Cs₂ZnGe₃S₈ (#14) by PBEsol (remark: it relaxed far from the starting structure) → cell volume per atom 27.7 Å³ per atom; vs experiment: volume = 27.55 Å³/atom (293 K, diffraction)
cesium bismuth bromide (#164) by PBE → enthalpy of formation -1.27 eV atom⁻¹
bismuth telluroiodide (#156), on the r2SCAN+rVV10 structure by r2SCAN+rVV10 with independent particles and HSE06's gap, where absorption reaches 1 per μm → computed optical band gap 1.77 eV; vs experiment: band gap = 0.38 eV (trigonal layered ambient-pressure phase)
Mn₂ZnAs₂ (#164) by optB88-vdW → cell parameter a 3.945 Å, cell length c 6.679 Å; vs experiment: a = 4.099, c = 6.572 Å (diffraction)
manganese bismuth telluride (#166) by r2SCAN (remark: in its own antiferromagnetic order) → net spin moment 0.00 μ_B/atom
bismuth selenoiodide (#62) by LDA → cell parameter a 8.508 Å, lattice parameter b 4.154 Å, cell length c 10.358 Å; vs experiment: a = 8.707, b = 4.22, c = 10.584 Å (on the paper's own axes)
rock-salt rubidium fluoride (#225) by PBEsol, at 300 K with vibrations, on the crystal relaxed again in that → cell volume per atom 22.9 Å³ per atom; vs experiment: volume = 22.43 Å³/atom (diffraction)
tetragonal bismuth oxide bromide by rVV10 (remark: without LO-TO splitting) → highest-frequency Γ mode without LO–TO splitting 434 cm^-1
BaHo₂ZnO₅ (#62) by r2SCAN → electronic part of the relative permittivity (ε_el) 4.21
C12A7 (#82) by SCAN → enthalpy of formation -3.34 eV atom⁻¹; vs experiment: Ca12Al14O33 (I-43d): formation enthalpy = -19414 kJ/mol (298 K)
cubic CsPbCl3 (Pm-3m), on the r2SCAN+rVV10 structure by PBE0 → computed direct gap E_g^dir 3.29 eV
gamma-TiAl (P4/mmm) by SCAN → cell volume per atom 16.1 Å³ per atom